{"formula": "Ga3Al5Sb7As", "sg": "R3m, #160", "xc": "MACE-MPA-0 (machine-learned potential)", "shear modulus (Hill average) [GPa]": 25.92, "Young's modulus (Hill average) [GPa]": 66.87, "elastic constant C11 [GPa]": 93.03, "elastic constant C12 [GPa]": 35.49, "elastic constant C13 [GPa]": 29.65, "elastic constant C33 [GPa]": 101.7}
{"formula": "C12H14Ru", "sg": "P212121", "case": "at 1.5 GPa", "measured": "C12H14Ru (P212121) at ambient pressure: volume 8.68 Å³/atom (100 K, diffraction)", "xc": "rVV10", "volume [Å³/atom]": 7.8}